DFT (PBEsol) predicts that Ba4Ti3O10 (No. 64) (under 6 GPa) has a cell volume per atom of 13.1 Å³ per atom.
DFT (PBEsol) gives TaVS5 (No. 6) (under 9 GPa) a cell volume per atom of 16.3 Å³ per atom.
DFT (PBE) gives SnSi5 (P3m1) (+1% biaxial strain in the (0001) plane) a cell volume per atom of 23.1 Å³ per atom.
AM05 predicts that AuCu5Sn6 (No. 164) has a cell volume per atom of 19.2 Å³ per atom.
CHGNet 0.3.0 (machine-learned potential) gives VNbO4 (No. 113) a cell volume per atom of 11.6 Å³ per atom.
DFT (PBEsol) gives MnGa2GeO6 (No. 187) a cell volume per atom of 10.8 Å³ per atom.
DFT (LDA) gives TiZrTe4 (No. 10) (under 4 GPa) a cell volume per atom of 24.6 Å³ per atom.
DFT (PBE) predicts that YScIn2N4 (No. 25) ([100] axis strained uniaxially by +0.8%) has a cell volume per atom of 13.1 Å³ per atom.
GFN1-xTB (tight binding) predicts that Ga3AlP3As (No. 160) has a cell volume per atom of 22.4 Å³ per atom.
GFN1-xTB (tight binding) gives W2Mo2Se7Te (Pm) (+0.75% biaxial strain in the (100) plane) (remark: doubtful: it relaxed to a cell whose proportions differ from the given one's by over 8%) a cell volume per atom of 19.4 Å³ per atom.
DFT (r2SCAN) predicts that Mg2CdCaTe4 (No. 8) has a cell volume per atom of 36.7 Å³ per atom.
SevenNet-0 (machine-learned potential) gives RbKAl2Cl8 (No. 65) a cell volume per atom of 27.4 Å³ per atom.
DFT (PBEsol) predicts that CoCuTe4 (No. 14) ((001) biaxial strain, ε = -1.5%) has a cell volume per atom of 20.9 Å³ per atom.
DFT (LDA) gives Ca2TiBiO6 (No. 225) a cell volume per atom of 13.2 Å³ per atom.
In the lab, unstrained GaAs (F-43m) shows a volume of 22.59 Å³/atom (diffraction). bond-order (force field) predicts that zinc-blende GaAs (F-43m) (-1.5% uniaxial strain along [111]) has a cell volume per atom of 22.5 Å³ per atom.
PBE+D3(BJ) predicts that Cu3PBi (No. 25) has a cell volume per atom of 17.5 Å³ per atom.